formula	symmetry	functional	result	expt.
Na2SrS2	P-3m1	r2SCAN+rVV10	density ρ 2.70 g/cm³; ΔE vs. competing phases 20 meV/atom; energy of cohesion 3.81 eV atom⁻¹	-
SrGa2	Imma, No. 74	r2SCAN	net magnetization 0.00 μ_B/atom	-
HF	Cmc21, No. 36	PBE0	calculated Eg^dir 11.12 eV; density ρ 1.48 g/cm³	HF (solid, Cmc21): density 1.663 g/cm³ (solid state)
RbY2CuSe4	Cmcm, No. 63	r2SCAN+rVV10	mean atomic volume 25.9 Å³/atom	-
Y2Ni2I	P-6m2, No. 187	r2SCAN+rVV10	mean atomic volume 22.7 Å³/atom	-
KAg2PS4	I-42m, No. 121	DD-r2SCANH with spin-orbit coupling	calculated VBM–CBM gap 2.83 eV	optical gap 2.92 eV (at an unstated temperature, from a Tauc plot)
Li4ZnN2	R-3m	perturbation theory (r2SCAN)	clamped-ion permittivity ε∞ used for AMSET transport calculations 5.1	-
Ra2SrBr6	Immm, No. 71	DD-r2SCANH with spin-orbit coupling	energy by which the lowest direct gap exceeds the band gap with the DD-r2SCANH functional 0.08 eV	-
YHg2Tl	P4/mmm, No. 123	r2SCAN	enthalpy of formation -0.36 eV atom⁻¹	-
Rb2NaTlF6	Fm-3m	the Bethe-Salpeter equation (on r2SCAN's bands)	Eb^BSE (lowest singlet exciton) 1.975 eV; first bright exciton energy above S1 392 meV; first bright exciton's total oscillator strength 2.18 per nm³; polarization-maximized oscillator strength of the lowest bright excitonic transition 2.2 per nm³; E(S1) − E(T1) 1183.9 meV	-
CuAuH2S2	Cmme, No. 67	HSE06	calculated Eg^dir 2.85 eV	-
LiNb2Se4	R-3m, No. 166	r2SCAN+rVV10	density ρ 6.06 g/cm³; ΔE vs. competing phases 22 meV/atom; energy of cohesion 4.86 eV atom⁻¹; DOS at EF 0.47 per eV per atom	-